Simulation summary

Q: What does LDA give for Ba3Lu2Se6 (I4/mmm)?
A: The volume is 31 Å³ per atom.

Q: What does LDA give for NaMgCuF6 (P312)?
A: The volume is 11 Å³ per atom.

Task: estimate the PBEsol+D3 result for Mg5ZnO6 (P-3m1) (at 10 GPa).
Answer: volume 9 Å³ per atom

Task: estimate the PBE0+SOC result for In2Ga3BP6 (Pmm2).
Answer: volume 20 Å³ per atom

Q: What does r²SCAN+rVV10 give for Cs2MgPbTe4 (I-42m)?
A: The volume is 39 Å³ per atom.

Q: What does HSEsol give for Y2ScMg (P4mm)?
A: The volume is 28 Å³ per atom.

Task: estimate the PBEsol result for AgZn2I5 (P1).
Answer: volume 37 Å³ per atom

Task: estimate the r²SCAN+D3(BJ) result for In5Al2As4Sb3 (R3m).
Answer: volume 29 Å³ per atom

Q: What does revTPSS give for YScS2 (P4/mmm)?
A: The volume is 19 Å³ per atom.

In experiments on MoAl3 (Cm), the volume is 15.11 Å³/atom (diffraction).
Q: What does rSCAN give for MoAl3 (P6_3/mmc)?
A: The volume is 15 Å³ per atom.

Q: What does r2SCAN give for NbZr3Ti2N6 (P-3m1)?
A: The volume is 11 Å³ per atom.

Task: estimate the r2SCAN result for ScRhCu4 (F-43m).
Answer: volume 13 Å³ per atom